Computed values

LDA predicts that Au3Cu3Sn2 (Amm2, orthorhombic) (+2.25% shear deformation between [001] and [100]) has a density of states within about 0.2 eV of the Fermi energy of 0.261 states/eV per atom, an elastic strain energy of 1.128 meV/atom and a shear stress τ of 1.024 GPa.
Experimentally, GaP (F-43m) has a shear modulus of 56.5 GPa and a Young's modulus of 140 GPa. LDA predicts that 2H-GaP has a G_Hill of 55.83 GPa, a Young's modulus E in the Hill approximation of 138.7 GPa, a single-crystal elastic constant C11 of 171.3 GPa, a single-crystal elastic constant C12 of 56.66 GPa and a single-crystal elastic constant C13 of 37.61 GPa.
r²SCAN+rVV10 gives alpha-AuO2F6 (pressure: 4.5 GPa) (remark: doubtful: the average over energy may be far from the value at the Fermi level itself, and can even change the other way) a density of states within about 0.2 eV of the Fermi energy of 0.699 states/eV per atom.
Experiment gives Al (Fm-3m) at ambient pressure a volume of 16.41 Å³/atom (diffraction). PBE gives Al (Fm-3m, cubic) (pressure: 4.5 GPa) an atomic volume of 15.6 Å^3/atom.
PBE+D3 gives BaMgC2O6 (R-3m, rhombohedral) (biaxially strained by +1.5% in the (10-10) plane) an effective mass of electrons of 0.98 m0.
HSEsol gives a two-dimensional (2D) nanosheet of InI a calculated band-gap energy of 2.53 eV.
PBEsol gives Cd2InAl3O8 (Cm) (+1.5% biaxial strain in the (001) plane) an atomic volume of 11.6 Å^3/atom.
PET-MAD-S 1.6 (machine-learned potential) gives a two-dimensional (2D) nanosheet of GaSe (in-plane strain: +0.8%, biaxial) (remark: without LO-TO splitting) a highest-frequency Γ mode without LO–TO splitting of 296 cm-1.
revTPSS gives Sn3C2Ge (P63mc) (-2.25% biaxial strain in the (0001) plane) an atomic volume of 19.6 Å^3/atom.
GW (G₀W₀@PBE) gives InGaAlAs3 (P3m1) a calculated lowest direct band-gap energy E_dir of 0.628 eV.
PBE0@PBE predicts that Cd2MgS3 (P3m1) has a calculated lowest direct band-gap energy E_dir of 3.283 eV.
PBEsol gives Fe2CoNi (P4/mmm, tetragonal) (biaxially strained by -1% in the (001) plane) an atomic volume of 10.9 Å^3/atom.
PBEsol gives CdSiCS (P3m1) an atomic volume of 18.0 Å^3/atom.
r²SCAN+rVV10 gives PdNi3GeSi3 (Pm, monoclinic) (pressure: 16 GPa) an atomic volume of 12.0 Å^3/atom.
PBE gives ordered PdSi0.25Ge0.75 (Pm, monoclinic) an atomic volume of 16.4 Å^3/atom.
Experiment gives MnTe (P63/mmc) a volume of 24.89 Å³/atom (diffraction). CHGNet 0.3.0 (machine-learned potential) gives MnTe (Fm-3m) (remark: not the ground state) an atomic volume of 23.7 Å^3/atom.
As measured, FeGe (cubic B20, P213) has a saturation moment per atom of 0.5 μB. WC gives hexagonal FeGe a magnetization M of 0.64 μB/atom.
PBEsol gives ordered MnP0.5As0.5 (Pmn21, orthorhombic) a maximum first-shell bond length around arsenic of 2.743 angstrom.
PBE predicts that LaYAl2O6 (P4/mmm, tetragonal) has an enthalpy of formation of -3.25 eV atom⁻¹.
Experimentally, unstrained NaPb3 (cubic, Pm-3m) has a band gap of 0 eV (a metal, no gap). LDA predicts that NaPb3 (P4/mmm) (-2.25% biaxial strain in the (110) plane) has a calculated band-gap energy of 0.00 eV.
PET-OMAD-S+D3(BJ) (machine-learned potential) gives ordered HgS0.5Te0.5 (P-4m2, tetragonal) (+1% uniaxial strain parallel to [001]) an elastic strain energy of 0.267 meV/atom and a σ_uniaxial (tensile > 0) of 0.296 GPa.
PBE+U gives NiWO4 (P2/c, monoclinic) a magnetization M of 0.00 μB/atom.
SCAN gives AgCuAl (Imm2, orthorhombic) (pressure: 6 GPa) a calculated band-gap energy of 0.00 eV.
r2SCAN predicts that Ti3V2N5 (Immm, orthorhombic) (-1% uniaxial strain parallel to [100]) has a maximum first-shell bond length around vanadium of 2.098 angstrom and an average transverse strain of 0.268 %.
In experiments on LiCl (Fm-3m), the volume is 17.00 Å³/atom (diffraction). PBE+D3 predicts that wurtzite LiCl has an atomic volume of 20.1 Å^3/atom.
optB86b-vdW gives CdHgBiCl (P3m1, trigonal) (pressure: 0.5 GPa) a density of states within about 0.2 eV of the Fermi energy of 0.271 states/eV per atom.
Experimentally, Sr2Mn2O5 (Pbam) has a volume of 12.58 Å³/atom (diffraction). PBEsol predicts that Sr2Mn2O5 (Pbam, orthorhombic) (remark: not the ground state) has an atomic volume of 12.5 Å^3/atom.
Measurements on unstrained RbBr (Fm-3m) find a volume of 40.65 Å³/atom (diffraction). SevenNet-l3i5+D3(BJ) (machine-learned potential) gives CsCl-type RbBr (Pm-3m, cubic) (+1.5% uniaxial strain parallel to [110]) an atomic volume of 35.1 Å^3/atom.
MS2 gives Au6CdZrSe6 (R3, rhombohedral) (pressure: 6 GPa) a calculated band-gap energy of 0.00 eV.
PBEsol gives LaRe3Si2 (P6/mmm, hexagonal) (biaxially strained by +3% in the (0001) plane) an a-axis lattice constant of 5.599 angstrom, a c-axis length of 3.895 angstrom, a ρ_calc of 11.84 g/cm³, a mean nearest-neighbor separation of 2.648 angstrom, a d_min(Si–first shell) of 2.531 angstrom and a maximum first-shell bond length around silicon of 2.531 angstrom.
PET-OMat-S (machine-learned potential) gives CdHg2Zn3O6 (Cm, monoclinic) (biaxially strained by -1.5% in the (100) plane) an atomic volume of 14.7 Å^3/atom.
RPBE+D3 predicts that Mg2SnGeO6 (R3) (+0.75% shear strain between [0001] and [11-20]) (remark: doubtful: it includes the strain energy of another functional's geometry) has an elastic strain energy of 0.134 meV/atom.